First-principles data

Crystal; Symmetry; experimental value; Method; Result
Gd2GaAsS2; P-3m1; -; DFT-PBE; computed least direct gap 0.67 eV
Cs2Mn3Se4; Ibam; -; r2SCAN+rVV10; formation energy -1.23 eV per atom
TaNBr2; P21/m; -; DFT-HSE06; magnetic moment 0.00 μB per atom
CoFe5O8; Pmna; -; r2SCAN+U; computed least direct gap 0.71 eV
BaSrMn3As4; Amm2; -; DFT-r2SCAN; "density 5.38 g/cm³; energy above competing phases 14 meV/atom; cohesive energy 3.74 eV/atom"
ReNi2Ir; Pmmn; -; DFT-r2SCAN; "shear modulus 104 GPa; Young's modulus 281 GPa"
half-Heusler TiPtSn; -; -; DFT-PBE; formation energy -0.82 eV per atom
CsAgO2; Cmcm; -; DFT-HSE06; computed band gap 2.77 eV
Ni2Fe3F10; C2/m; -; r2SCAN+U; volume 11.6 Å³ per atom
Cs4NiO5; P-1; -; r2SCAN+U; volume 23.8 Å³ per atom
Sr3Co3O8; P-3m1; -; r2SCAN+U; density 4.98 g/cm³
EuPdAl2; Cmcm; -; DFT-r2SCAN; volume 21.0 Å³ per atom
K2AgCrCl6; P-3m1; -; r2SCAN+U+rVV10; magnetic moment 0.00 μB per atom
chalcopyrite CuGaSe2; I-42d; band gap = 1.68 eV (chalcopyrite, 300 K); DFT-HSE06; computed band gap 1.41 eV
CrSb; P4/nmm; CrSb (P63/mmc): formation enthalpy = -6 kJ/mol (give or take 0.028, at 298 K, by direct synthesis calorimetry); DFT-r2SCAN; formation energy 0.02 eV per atom
Sb2S3; Cm; Sb2S3 (Pnma): volume = 24.30 Å³/atom (diffraction); HSE06+D3; volume 25.5 Å³ per atom
CsTa(BO3)2; R-3m; -; DFT-r2SCAN; formation energy -2.77 eV per atom
vacancy-ordered double perovskite Rb2SnBr6; -; -; DFT-PBE; volume 37.0 Å³ per atom
Sr2Zn2O(BO3)2; P-6; -; DFT-HSE06; computed band gap 4.33 eV
CsAgWO4; I-4; -; r2SCAN+rVV10; volume 21.2 Å³ per atom
Ag2HgSnSe4; I-4; Ag2HgSnSe4 (orthorhombic, Pmn21): density = 6.523 g/cm³ (calculated from X-ray data); r2SCAN+rVV10; "density 6.37 g/cm³; energy above competing phases 11 meV/atom; cohesive energy 2.94 eV/atom"
Lu2(SO4)3; C2; -; DFT-HSE06; computed band gap 7.40 eV
RhBeAl; Pnma; -; DFT-r2SCAN; volume 11.9 Å³ per atom
SnGe2Si; I-42d; -; DFT-HSE06; computed band gap 0.97 eV